Compound; Symmetry; System; Functional; Remark; Result; measured
LaPdZnGe2; I-4m2; -; PET-OMAD-S (machine-learned potential); without LO-TO splitting; highest optical phonon frequency at Γ 235 cm⁻¹; -
Zn4S3Se; P63mc; point defect Te(Se), 1-in-6 replacement; r2SCAN+rVV10; -; ΔE_sub 1.01 eV; -
NaAg3ZrSe4; P-43m; -; Hartree-Fock; -; "vL (polycrystal) 2.380 km/s; vt (polycrystal) 1.218 km/s; Debye temperature derived from elastic moduli 124.1 K"; -
PtAg2(100); P2/m; film 20.8 angstroms in thickness; HISS; -; E_vac − EF 4.71 eV; -
La3AgAl3Ge2; P31m; neutral Al interstitial, 27-atom cell, from the pure elements; PET-OMAD-S (machine-learned potential); -; E_form 1.99 eV; -
CaZnSO; Pmm2; -; WC; doubtful; directionally averaged hole effective mass (harmonic mean) 0.569 m_e; -
TaWO4; Cm; sheet, 1 layer; optB88-vdW; doubtful; E_vac − EF 7.41 eV; -
IrAsTe; P213; neutral Ir-on-Te antisite, 48-atom cell; r²SCAN; -; "computed largest gap near EF 0.877 eV; computed HOMO-LUMO energy gap ΔEHL 0.000 eV"; -
CdZn2Te3; P3m1; -; HSE; -; "computed largest gap near EF 1.695 eV; computed HOMO-LUMO energy gap ΔEHL 1.695 eV"; -
Ca3Ni2Ga3; P21/m; point defect Sc(Ca) (9-fold site), 1-in-12 replacement; WC; -; near-Fermi-level density of states (DOS, window half-width ≈ 0.4 eV) 0.667 states/eV per atom; -
ScIr2Ga4(0001); R-3m; film 6.9 angstroms in thickness; GGA-PBEsol; -; near-Fermi-level density of states (DOS, window half-width ≈ 0.2 eV) 0.608 states/eV per atom; -
Hg2Zn4S3Se3; P3m1; -; HSE; -; "computed largest gap near EF 1.502 eV; computed HOMO-LUMO energy gap ΔEHL 1.502 eV"; -
K2MnSe2; Ibam; -; r²SCAN; not the ground state; maximum spin magnetic moment on a single atom 4.428 μ_B; -
NaBa3IrO6; R-3c; point defect V(Na)^{×}, supercell size: 44 atoms, reference: pure elements; r²SCAN; -; E_form 2.59 eV; -
La2SeS; P4/mmm; point defect P(S), 1-in-8 replacement; r²SCAN; -; "cell parameter a 4.253 Å; cell parameter along the c axis 6.015 Å; average distance from the impurity site to the 6 nearest atoms 2.977 Å; ΔV_atom/V_atom 0.566 %"; -
Zr3Co2PtAl3(10-10); P-62m; film 6.0 angstroms in thickness; rVV10; -; E_vac − EF 3.78 eV; -
Ga6NP5; C222; point defect O(i)^{×}, supercell size: 24 atoms, reference: pure elements; LDA; doubtful: it includes the strain energy of another functional's geometry; E_form -1.96 eV; -
W2RuPt(100); I4/mmm; film 3.9 angstroms in thickness; GGA-PBEsol; -; E_vac − EF 4.63 eV; -
LuAl3C3; P63/mmc; Zn substituting for Al (4-fold site), 16.7% Zn; r²SCAN; doubtful; cell parameter along the c axis 17.04 Å; -
Ag3Cu(110); P4/mmm; film 4.0 angstroms in thickness; HSE03; doubtful; E_vac − EF 4.35 eV; -
Li2HfTeO6; R3; -; HSE; -; "computed largest gap near EF 5.223 eV; computed HOMO-LUMO energy gap ΔEHL 5.223 eV"; band gap 3.98 eV (powder)
Ta2Al; I41/amd; (001) surface, 6.5 Å film; rev-vdW-DF2; doubtful: it includes the strain energy of another functional's geometry; surface energy σ 2.29 J/m^2; -
Ru3CoAl4(100); I4/mmm; film 4.2 angstroms in thickness; vdW-DF-cx; -; "near-Fermi-level density of states (DOS, window half-width ≈ 0.2 eV) 1.230 states/eV per atom; spin polarization ratio near the Fermi energy -30.52 %; maximum spin magnetic moment on a single atom 1.209 μ_B"; -
platinum silicide(100); I4/mcm; film 8.2 angstroms in thickness; HSE; -; E_vac − EF 4.62 eV; PtSi (Pnma): work function 5.4 eV (300 K)